| Crystal | Space group | System | Method | Remark | Result | measured |
|---|---|---|---|---|---|---|
| SnSiO4 | P2, no. 3 | +2% [010] uniaxial strain, lateral dimensions fixed | PBEsol+D3 | - | hole effective mass (harmonic mean over directions) 4.000 m_0 | - |
| MgZn2Se3 | P3m1, no. 156 | - | SevenNet-l3i5 (machine-learned potential) | - | elastic modulus C44 14.42 GPa; Poisson's ratio (Voigt–Reuss–Hill average) 0.343; longitudinal sound velocity vl (polycrystalline) 4.110 km s⁻¹; S-wave velocity of the polycrystalline material 2.008 km s⁻¹; elastic-constant Debye temperature TD 230.3 K | - |
| Ti2PdPtGeSi | Pmm2, no. 25 | - | GW (G0W0@PBE) | - | calculated band gap 1.07 eV | - |
| Ge3HfO8 | Immm, no. 71 | +0.75% axial strain in the [010] direction | PBEsol | - | electron band mass 0.26 m_0 | - |
| MgCdO2 | P4mm, no. 99 | cell parameters taken from MgGeO2 | r2SCAN+rVV10 | - | density of states within about 0.2 eV of the Fermi energy 0.221 states/eV per atom; average vF 3.500 10⁵ m/s | - |
| CdB4Ge | Pmmm, no. 47 | - | PET-MAD-S 1.6 (machine-learned potential) | - | ΔEf 0.55 eV atom⁻¹ | - |
| LuTiSi2O7 | C2/c | - | HSE06 | - | calculated band gap 2.90 eV | - |
| Ga4B3P7 | Cm, no. 8 | - | PBEsol+D3(BJ) | doubtful: it includes the strain energy of another functional's geometry | ΔEf -0.22 eV atom⁻¹ | - |
| copper aluminum oxide | Pna2_1, no. 33 | ε_biax = +2% in the (010) plane | rigid-ion Morse (force field) | doubtful: it relaxed to a cell whose proportions differ from the given one's by over 8% | total energy per atom referenced to zero strain 4.649 meV atom⁻¹; average in-plane stress (σxx + σyy)/2 (tensile > 0) 4.252 GPa | - |
| Ga5Sb3Bi2 | R3m | - | PET-OMat-S (machine-learned potential) | - | average volume per atom 31.5 Å3/atom | - |
| silica | I4_1/amd, no. 141 | at 9 gigapascals | PBEsol | - | relative enthalpy ΔH vs. the P3121 polymorph -55.74 meV atom⁻¹ | - |
| Mg4GeSiO8 | P3m1 | - | HSE06@PBE | - | calculated minimum direct energy gap 5.607 eV | - |
| Mg2ZnO3 | P-3m1, no. 164 | +1.5% biaxial (0001) strain at constant perpendicular cell length | GW (G0W0@PBE) | - | calculated minimum direct energy gap 4.891 eV | - |
| ScInAlN3 | Cm, no. 8 | - | RPBE | doubtful | hole effective mass (harmonic mean over directions) 1.312 m_0 | - |
| wurtzite indium nitride | - | - | PBE | - | average volume per atom 16.5 Å3/atom | volume 15.39 Å³/atom (diffraction) |
| CsCl-type AlRu | - | - | r2SCAN+SOC | - | elastic modulus C44 135.2 GPa; Poisson's ratio (Voigt–Reuss–Hill average) 0.273; longitudinal sound velocity vl (polycrystalline) 6.869 km s⁻¹; S-wave velocity of the polycrystalline material 3.836 km s⁻¹; elastic-constant Debye temperature TD 537.0 K | Poisson's ratio 0.28 (polycrystal, experimental column of Table 8) |
| lithium ditungstate | P-1, no. 2 | ε_biax = -2% in the (001) plane | PET-OMat-S (machine-learned potential) | - | average volume per atom 12.7 Å3/atom | unstrained Li2W2O7 (P-1): volume 12.26 Å³/atom (diffraction) |
| CoAgGa2 | Amm2, no. 38 | - | PBE | - | density of states within about 0.2 eV of the Fermi energy 0.485 states/eV per atom; average vF 5.439 10⁵ m/s | - |
| TaNb3 | Fm-3m, no. 225 | cell parameters taken from TaW3 | PET-OMat-S (machine-learned potential) | - | lowest optical phonon frequency at Γ (imaginary shown as negative) 166.7 1/cm | - |
| RuCoAl2 | Fm-3m, no. 225 | -2.4% axial strain in the [111] direction | r2SCAN | - | lowest optical phonon frequency at Γ (imaginary shown as negative) 236.3 1/cm | - |
| WMoAl10 | P312, no. 149 | - | SevenNet-l3i5 (machine-learned potential) | - | VRH shear modulus G 34.10 GPa; E_VRH 94.05 GPa; elastic modulus C11 169.7 GPa; elastic modulus C12 114.0 GPa; elastic modulus C13 101.2 GPa; elastic modulus C33 194.6 GPa | - |
| PbSrHfSnO6 | Pmmm, no. 47 | - | vdW-DF-cx | doubtful | hole effective mass (harmonic mean over directions) 1.524 m_0 | - |
| Hf2CN | R-3m, no. 166 | ε_biax = +1% in the (0001) plane | PBEsol | - | average volume per atom 12.0 Å3/atom | - |
| Hf3Mo3C2N4 | P3m1 | - | LDA | - | ΔEf -0.96 eV atom⁻¹ | - |